DFT results

Compound & Symmetry & System & lab value & Method & Remark & Result \\
\hline
W3Ta & Pm-3n & - & - & LDA (VWN) & doubtful & N(E) within ~0.2 eV of E$_{F}$ 0.689 states/eV per atom \\
B$_{5}$N$_{2}$P$_{2}$As & I$\bar{4}$m2, no. 119 & external pressure of 7.5 GPa & - & BEEF-vdW & without LO-TO splitting & highest optical phonon frequency at Γ 946 cm-1 \\
face-centered cubic Ag & - & uniaxially strained by +2% along [110], zero transverse strain & unstrained Ag (Fm-3m): plasma energy = 9 eV (approximate, Drude plasma energy) & PBEsol & - & N(E) within ~0.2 eV of E$_{F}$ 0.266 states/eV per atom; average band velocity magnitude at E$_{F}$ 14.09 10⁵ m/s; direction-averaged ω$_{p}$ 9.143 eV; (ρλ)_avg over directions 8.426 10⁻¹⁶ Ω m²; energy relative to the unstrained structure 3.321 meV atom⁻¹; uniaxial normal stress (compression negative) 3.279 GPa \\
GeHf$_{2}$C$_{3}$ & P3m1, no. 156 & - & - & PBEsol & - & Debye temperature from elastic constants 327.9 K \\
SrS$_{2}$O$_{6}$ & R3, no. 146 & - & - & r2SCAN+D3(BJ)-ATM & - & electron effective mass 0.93 mₑ \\
Y2CuAgSn & Amm2 & - & - & HSE06 & - & N(E) within ~0.2 eV of E$_{F}$ 0.550 states/eV per atom \\
Ca$_{2}$AgO$_{6}$I & R3, no. 146 & uniaxially strained by +4.5% along [1$\bar{1}$00], zero transverse strain & - & PBEsol & - & static ε$_{r}$ 10.0 \\
Ga$_{3}$BP$_{4}$ & R3m, no. 160 & +1% [0001] uniaxial strain & - & GFN1-xTB (tight binding) & - & energy relative to the unstrained structure 0.940 meV atom⁻¹; uniaxial normal stress (compression negative) 1.516 GPa \\
CaV$_{2}$O$_{6}$ & C2/m, no. 12 & - & a = 10.063, b = 3.674, c = 7.04 Å (powder, synchrotron X-ray diffraction, on the paper's own axes) & PBEsol & - & lattice constant a 10.36 Å; unit-cell edge length b 3.620 Å; lattice constant c 7.174 Å; D$_{calc}$ 3.008 g/cm³; mean NN distance 1.777 Å; angle between the a and c axes of the conventional cell 102.3 deg \\
FrLiCdTeSe & C222$_{1}$, no. 20 & - & - & PET-MAD-S 1.6+D3(BJ) (machine-learned potential) & - & volume 31.8 Å³ per atom \\
NaAg4Br5 & I4/mmm & - & - & PBEsol+D3(BJ) & - & electron effective mass 0.20 mₑ \\
CoGe$_{2}$ & Cmce, no. 64 & under +5.4% shear between [001] and [100] & - & AM05 & - & N(E) within ~0.4 eV of E$_{F}$ 0.468 states/eV per atom \\